Simulation summary

1. C5H4N2O2 (P21/m), at 1 GPa: HSE06+D3(BJ) (remark: doubtful) directionally averaged hole effective mass (harmonic mean) 5.846 m₀
2. ordered SnTe₀.₁₂₅Se₀.₈₇₅ (Cm, No. 8), with the lattice vectors of Sn₈TeS₇: r2SCAN+rVV10 mean NN distance 2.749 Å, mean bond length between the Se site and its 3 nearest neighbours 2.746 Å
3. carbon diselenide (P4₂/mnm, No. 136): mBEEF (remark: doubtful: it includes the strain energy of another functional's geometry) E_form 0.69 eV atom⁻¹
4. monoclinic Nb₁₂O₂₉, ε_biax = -0.8% in the (100) plane: r²SCAN V/N 13.9 Å3/atom [experiment: unstrained Nb12O29 (C2/m): volume = 13.96 Å³/atom (diffraction)]
5. Ca₃CoO (Pm3̄m, No. 221), moments aligned ↑↑↓: GGA-PBEsol max. atomic spin moment m_s 1.333 Bohr magnetons, total energy relative to the calculation initialised with parallel magnetic moments 39.32 meV per Co atom, DOS near E_F (about ±0.4 eV) 1.102 states/eV per atom, spin polarization around the Fermi energy -11.53 %
6. ZrNbMnFe (F4̄3m, No. 216): r²SCAN DOS near E_F (about ±0.2 eV) 0.341 states/eV per atom, avg. Fermi velocity v_F 3.882 10⁵ m/s, polycrystalline shear modulus in the Voigt-Reuss-Hill approximation 86.74 GPa, VRH Young's modulus 226.8 GPa, c11 385.6 GPa, c12 101.3 GPa
7. calcium zirconate (Amm2, No. 38): vdW-DF electron effective mass 1.16 m₀
8. Zr₂PdLi₃Al₂ (P3m1, No. 156): r2SCAN+rVV10 E_form -0.14 eV atom⁻¹
9. V₅ZnC₂ (Immm, No. 71): GGA-PBEsol lowest optical phonon frequency at Γ (imaginary shown as negative) 147.4 cm-1
10. MnRuRhGe (F4̄3m, No. 216), ε_biax = -3% in the (001) plane: r²SCAN DOS near E_F (about ±0.2 eV) 0.515 states/eV per atom, avg. Fermi velocity v_F 2.856 10⁵ m/s, spin polarization around the Fermi energy 88.89 %, max. atomic spin moment m_s 3.523 Bohr magnetons, strain-induced change in total energy 24.64 meV/atom, average in-plane normal stress (+ tensile, − compressive) -9.595 GPa
11. ordered Zr₀.₅Ti₀.₅WC₂ (C2/m, No. 12), ε_biax = +1.6% in the (001) plane: PET-OMAD-S (machine-learned potential) strain-induced change in total energy 9.654 meV/atom, average in-plane normal stress (+ tensile, − compressive) 8.826 GPa
12. HfTi₂Pt₄Sb₄ (Ama2, No. 40): HSE relative energy E_rel (reference: I4̄2m ordering) -3.137 meV/atom
13. Sc₄Co₃ (R3̄m, No. 166): GGA-PBEsol V/N 16.3 Å3/atom
14. CsHN2MoO9 (P21/c): PET-OMat-S (machine-learned potential) (remark: without LO-TO splitting) ω_max(Γ) 3263 cm-1
15. TiRuAl₂ (F4̄3m, No. 216): HSE electron effective mass 0.43 m₀
16. ThFe₂Si₂ (I4/mmm, No. 139), under uniaxial strain of -1.2% in the [100] direction: r²SCAN V/N 15.5 Å3/atom
17. NiGe3S4 (Pmmm): r²SCAN calculated energy gap 0.00 eV
18. Rh₄CoAl₅ (P4/mmm, No. 123): SevenNet-0 (machine-learned potential) c44 61.19 GPa, ν (Hill average) 0.384, polycrystalline P-wave velocity 5.734 km/s, polycrystalline shear wave velocity 2.485 km/s, Debye temperature from elastic constants 353.7 K
19. MgZrPd2 (I-4m2): r²SCAN E_form -0.66 eV atom⁻¹
20. Sc₄PSe₃ (I4/mmm, No. 139): SevenNet-0 (machine-learned potential) E_form -1.65 eV atom⁻¹
21. Ti₃Nb₃Ir₂ (Pmm2, No. 25): r2SCAN-L DOS near E_F (about ±0.2 eV) 0.880 states/eV per atom
22. FeIrCuZn (F4̄3m, No. 216): r²SCAN magnetization M 0.90 μB per atom
23. SiGeO4 (P-3m1): rVV10 mass per unit volume 4.337 g/cm3, mean NN distance 1.886 Å, cell length a 2.821 Å, c 18.30 Å, mean bond length between the O site and its 3 nearest neighbours 1.886 Å
24. TiSnPtS₆ (P3̄1c, No. 163): r2SCAN+rVV10 electron effective mass 1.16 m₀
25. TiV3C3 (R3m), +3% biaxial strain in the (0001) plane, other dimensions held: GFN1-xTB (tight binding) strain-induced change in total energy 26.92 meV/atom, average in-plane normal stress (+ tensile, − compressive) 11.71 GPa
26. Ta₃NbW₂C₃ (P3m1, No. 156), P3m1-type order, 0% pairs of dissimilar atoms: PET-OMAD-S (machine-learned potential) V/N 13.2 Å3/atom
27. ordered KPt₂Se₀.₅S₂.₅ (Cm, No. 8): r²SCAN electron effective mass 0.45 m₀
28. ordered Ru₂Si₁.₅Ge₁.₅ (C222, No. 21): GGA-PBEsol V/N 14.4 Å3/atom
29. beta-NaFeO2-type zinc germanium nitride, under uniaxial strain of +1.5% in the [100] direction: HSE calculated direct band gap 3.225 eV [experiment: unstrained ZnGeN2 (Pna21): band gap = 3.3 eV (approximate value)]
30. RhPdNi₂Ge₂ (P4mm, No. 99), under uniaxial strain of +1.5% in the [100] direction: r²SCAN V/N 13.2 Å3/atom
31. Ca₂ZnO₃ (Immm, No. 71): r2SCAN+D3(BJ) E_form -2.66 eV atom⁻¹
32. orthorhombic beryllium silicon nitride (Pna2₁, No. 33), ε_biax = -1.5% in the (001) plane: HSE longest Si bond length in the first coordination shell 1.744 Å, lattice strain perpendicular to the (001) planes 0.453 %